Calculations on Rb2CdZnF6 (Fm-3m) with optB88-vdW (remark: doubtful: the differences between the cells may be largely numerical noise or rounding) yield a bulk modulus B0 of 76 GPa.

As measured, unstrained TiO2 (I41/amd) has a volume of 12.01 Å³/atom (diffraction). With Buckingham (force field), we obtain for anatase TiO₂ (I4₁/amd, no. 141) (-2% biaxial strain parallel to (001)) a cell volume per atom of 11 Å^3/atom.

With DFT (PBEsol), we obtain for Zn₂HgBa (R3m, no. 160) a ΔEf of -0.2 eV atom⁻¹.

With r2SCAN meta-GGA, we obtain for Ti₄CaBa₃O₁₀ (I4/mmm, no. 139) (remark: without LO-TO splitting) a highest optical phonon frequency at Γ of 671 cm^-1.

With PET-OMat-S (machine-learned potential), we obtain for CSi5 (R32) a ΔEf of 0.2 eV atom⁻¹.

Calculations on K₂BiLuF₈ (P4/mmm, no. 123) with DFT (PBEsol) yield a crystal density of 5.529 g/cm³, a mean nearest-neighbour distance of 2.375 Å, a cell length a of 3.862 Å, a unit-cell parameter c of 24.74 Å and a mean bond length between the Bi site and its 8 nearest neighbours of 2.356 Å.

With OFR2, we obtain for Pd6NiBi (P4/mmm) a cell volume per atom of 15 Å^3/atom.

Calculations on BiCaSe₂Br (C2/m, no. 12) (-0.75% biaxial strain parallel to (001)) with DFT (PBEsol) yield a directional harmonic mean hole mass ⟨1/mh*⟩⁻¹ of 1.693 m_0, an E(ε) − E(0) of 0.741 meV/atom and a mean in-plane normal stress in the tension-positive convention of -0.498 GPa.